First-principles data

| compound | symmetry | case | experiment | functional | remark | result |
|---|---|---|---|---|---|---|
| samarium | P6_3/mmc, No. 194 | - | volume = 33.79 Å³/atom (diffraction) | PBE | - | mean atomic volume 38.6 Å^3/atom |
| Al3PAs2 | P3m1 | (11-20) surface, 5.9 Å film | - | PBE+D3 | - | ionisation energy 5.41 eV |
| Si4Ge3C | P-43m, No. 215 | - | - | GFN1-xTB (tight binding) | - | mean atomic volume 19.5 Å^3/atom |
| PdPtSi2(100) | Pmn2_1, No. 31 | thickness t = 3.6 Å | - | PET-OMAD-S (machine-learned potential) | - | γ_surf 1.43 J m-2 |
| corundum-type gallium oxide | - | - | band gap = 5.1 eV (α, corundum) | HSE03 | - | calculated band gap 4.25 eV |
| Ga8Te3Se3S2 | Pm, No. 6 | - | - | HSE06@PBE | - | calculated widest band gap in the vicinity of the Fermi level 1.131 eV; calculated HOMO-LUMO energy gap ΔEHL 1.131 eV |
| AlGaN2 | P3m1, No. 156 | substitutional silicon impurity at the nitrogen site (site 6 of 6), site fraction 1/24 | - | r2SCAN+rVV10 | - | substitution energy E_sub 7.04 eV |
| HgCdTe2(11-20) | P3m1, No. 156 | thickness t = 4.6 Å | - | HSE06 | - | conduction band minimum below the vacuum level 3.26 eV |
| NbMoN2 | P-6m2, No. 187 | neutral molybdenum vacancy, 36 atoms per supercell | - | PBE | - | avg. 1NN radial relaxation around the defect (+ outward, − inward) 0.103 angstrom; largest displacement magnitude among host-lattice atoms 0.114 angstrom |
| Ta3HfC4 | R-3m, No. 166 | neutral hafnium vacancy, 32-site supercell, all Δμ = 0 relative to the elemental phases | - | RPBE | doubtful: it includes the strain energy of another functional's geometry | ΔEf 5.57 eV |
| ZnBeO2(110) | I-42d, No. 122 | thickness t = 9.1 Å | - | PBE | - | ionisation energy 6.32 eV |
| NiCoHfSi2(100) | I-4m2, No. 119 | thickness t = 5.6 Å | - | PBE | - | work function 4.57 eV |
| 1T-HfS2 | P-3m1 | sheet, 4 layers | - | r2SCAN+D3(BJ) | - | ionisation energy 6.67 eV |
| KNaTe | Pnma | (001) surface, 4.6 Å film | - | r2SCAN | - | mean nearest-neighbor separation 3.128 angstrom; slab thickness between the outermost nuclei 3.387 angstrom; min. internuclear distance 3.010 angstrom |
| SrBaTe2 | P4/mmm, No. 123 | - | - | PBE | - | average high-frequency dielectric constant 5.951; zero-frequency electronic refractive index (directional average) 2.439 |
| Hg3Li(0001) | P6_3/mmc, No. 194 | thickness t = 4.8 Å | - | PBEsol | doubtful | N(E) within ~0.2 eV of EF 0.447 states/eV per atom |
| GeSi3C3Sn | P3m1 | Sb substituting for Ge, 1 in 4 | - | PET-OMat-S (machine-learned potential) | - | substitution energy E_sub 1.07 eV |
| SnO2 | Cmmm | P substituting for O (site 2 of 2), under -2.4% of biaxial strain in the (110) plane, 25% P | - | LDA | - | calculated HOMO-LUMO energy gap ΔEHL 0.000 eV |
| RhLaSi3(100) | I4mm, No. 107 | thickness t = 10.6 Å | - | r2SCAN | - | γ_surf 1.20 J m-2 |
| Zn5SSe4 | I-4m2, No. 119 | - | - | PBEsol | - | length of lattice vector a 3.950 angstrom; cell length c 27.87 angstrom; mass per unit volume 5.153 g/cm^3; mean nearest-neighbor separation 2.409 angstrom; min. internuclear distance 2.350 angstrom |
| MgZn2O3 | P63mc | neutral O interstitial, 36-atom cell | MgZn2O3 (alloy, P63mc): band gap = 3.99 eV (film, optical transmission) | r2SCAN | - | calculated widest band gap in the vicinity of the Fermi level 1.904 eV; calculated HOMO-LUMO energy gap ΔEHL 1.904 eV |
| cubic zirconium nitride | - | - | - | PBE | - | N(E) within ~0.4 eV of EF 0.309 states/eV per atom |
| Al2Cs2S3O | R-3m, No. 166 | - | - | PBE | doubtful | direction-averaged hole mass mh (harmonic mean) 0.903 m_0 |
| PbSn3O8 | Cmmm | (100) surface, 10.2 Å film | - | PBE+D3 | - | conduction band minimum below the vacuum level 6.63 eV |